1. gallium selenide GaSe (P6_3/mmc, #194): PET-OMat-S (machine-learned potential) cell volume per atom 21.6 Å³/atom; vs experiment: GaSe (P-6m2): volume 24.14 Å³/atom (diffraction)
2. Eu3Zn6As5P (P31m): DFT-PBEsol cell volume per atom 20.4 Å³/atom
3. Hf3SSe5 (Cm, #8): PET-OMat-S+D3(BJ) (machine-learned potential) cell volume per atom 23.9 Å³/atom
4. MoSiC2 (P6_3mc, #186): DFT-PBEsol cell volume per atom 11.5 Å³/atom
5. Ga3AlN3P (Cm, #8): r²SCAN+rVV10 cell volume per atom 13.0 Å³/atom
6. In8N2SbPAs4 (P1, #1): PET-MAD-S 1.6 (machine-learned potential) cell volume per atom 25.1 Å³/atom
7. Ga3AlAs4 (Cm): DFT-PBE cell volume per atom 23.9 Å³/atom
8. Bi4Sb2STe8 (C2/m, #12): r²SCAN+rVV10 cell volume per atom 33.3 Å³/atom